1. Bi1 Cu1 Sr1 [P-6m2]: DFT-PBEsol D(E) averaged from about 0.2 eV below to about 0.2 eV above E_F 0.281 states/eV per atom, mean magnitude of the group velocity on the Fermi surface 3.883 10⁵ m/s, G_Hill 27.59 GPa, isotropic Young's modulus in the Voigt–Reuss–Hill (VRH) scheme 69.34 GPa, elastic stiffness c11 107.5 GPa, elastic stiffness c12 46.21 GPa
2. La4 O12 Ti3 [R-3], ε_biax = +1.6% in the (0001) plane, all other strains zero: DFT-PBEsol calculated band gap 2.88 eV; vs observed: unstrained La4 O12 Ti3 (R-3): band gap = 3.95 eV (powder, diffuse reflectance onset)
3. germanium disulfide [P4_2/nmc], at 3 GPa: HSE06+D3 cell parameter a 3.432 angstrom, length of lattice vector c 10.50 angstrom, calculated density 3.671 g/cm³, mean nearest-neighbor separation 2.213 angstrom, minimum first-shell coordination distance d_min of S 2.213 angstrom, longest S bond length in the first coordination shell 2.213 angstrom; vs observed: GeS2 (P42/nmc) at ambient pressure: a = 3.469, c = 10.975 Å (powder, Rietveld refinement); GeS2 (phase not stated) at ambient pressure: density = 2.94 g/cm³ (287 K)
4. ZrSc3N4 [Pm-3m]: PET-MAD-S 1.6 (machine-learned potential) longitudinal sound speed in the polycrystalline material 9.316 km/s, polycrystalline transverse sound velocity 5.837 km/s, θ_D from elastic constants 848.4 K
5. Ge3 Sn4 [R3c]: DFT-r2SCAN calculated density 6.397 g/cm³, mean nearest-neighbor separation 2.727 angstrom, cell parameter a 13.74 angstrom, length of lattice vector c 6.600 angstrom, shortest Sn nearest-neighbor distance 2.668 angstrom
6. ordered PtNiGe1.5Si0.5 [Pm]: PET-OMat-S (machine-learned potential) bulk modulus 138 GPa
7. beta-lithium orthotantalate [C2/c], +2% [001] uniaxial strain: DFT-HSE06 cell volume per atom 9.4 A^3/atom; vs observed: unstrained Li3TaO4 (C2/c): volume = 9.43 Å³/atom (293 K, diffraction)
8. Ga4 N3 P1 [R3m]: DFT-PBEsol enthalpy of formation -0.37 eV atom⁻¹
9. tellurium trioxide [Ama2]: rev-vdW-DF2 cell volume per atom 15.4 A^3/atom; vs observed: TeO3 (R-3c): volume = 11.35 Å³/atom (diffraction)
10. Ba1 Pd5 [F-43m]: DFT-r2SCAN enthalpy of formation -0.20 eV atom⁻¹
11. AlB2-type titanium diboride, +3.6% [11-20] uniaxial strain: DFT-PBEsol cell volume per atom 8.6 A^3/atom; vs observed: unstrained TiB2 (P6/mmm): volume = 8.55 Å³/atom (diffraction)
12. Cr2 Hf1 N5 Ti2 [R3m], ordered, space group R3m, 10% unlike pairs: MACE-MPA-0 (machine-learned potential) (remark: not the ground state) enthalpy of formation -1.22 eV atom⁻¹
13. Co2 Cu1 Nb1 Ti1 [Cmmm]: PET-OMat-S (machine-learned potential) relative energy E_rel (reference: Pmc21 ordering) 2.381 meV atom⁻¹
14. Al3 Mo2 [I4/mmm], at 4.5 GPa: PBEsol+DMFT calculated band gap 0.00 eV
15. magnesium boron nitride [P4/mmm]: PET-OMat-S (machine-learned potential) (remark: without LO-TO splitting) highest phonon wavenumber at q = 0 (without LO–TO splitting) 1720 cm-1
16. ZnTe [P6422]: DFT-PBEsol G_Hill 29.10 GPa, isotropic Young's modulus in the Voigt–Reuss–Hill (VRH) scheme 74.38 GPa, elastic stiffness c11 89.98 GPa, elastic stiffness c12 32.12 GPa, elastic stiffness c13 41.01 GPa; vs observed: ZnTe (F-43m): shear modulus = 23.4 GPa, Young's modulus = 61.3 GPa (bulk sample, nanoindentation)
17. Hf1 O6 Sn1 Zn2 [R3]: DFT-HSE06 calculated minimum direct energy gap 4.185 eV
18. MgMnTeO6 [P312], at 2 GPa: DD-r²SCANH (remark: not the ground state) net spin moment 0.33 μB per atom
19. C10H24Cu2N4O8 [P-1]: HISS (remark: not the ground state; doubtful) hole eff. mass (directional harmonic avg.) 2.724 m0
20. Mn1 N2 Pd1 [I-42d], -3.6% [100] uniaxial strain: WC D(E) averaged from about 0.2 eV below to about 0.2 eV above E_F 0.744 states/eV per atom
21. Nb2 Ta5 [R-3m]: DFT-r2SCAN D(E) averaged from about 0.2 eV below to about 0.2 eV above E_F 1.292 states/eV per atom
22. Ge2 In4 La2 Rh1 [I4/mmm]: DFT-PBEsol (remark: without LO-TO splitting) highest phonon wavenumber at q = 0 (without LO–TO splitting) 209 cm-1
23. La1 Ni2 S4 [I4_1/a], antiferromagnetic order between adjacent (001) planes: DFT-PBEsol (remark: doubtful: the cells may differ in a second way, such as a distortion that only some of them made, so their differences needn't come from the stated change) total energy relative to the FM-initialised calculation 7.35 meV per Ni atom
24. layered perovskite potassium tetrafluoronickelate(II): MS0 (remark: not the ground state; doubtful: the run may have ended in a false, metastable or unconverged electronic or spin state) maximum site-projected spin moment 0.619 μ_B; vs observed: ordered moment = 2 μB (K2NiF4 type, for Ni)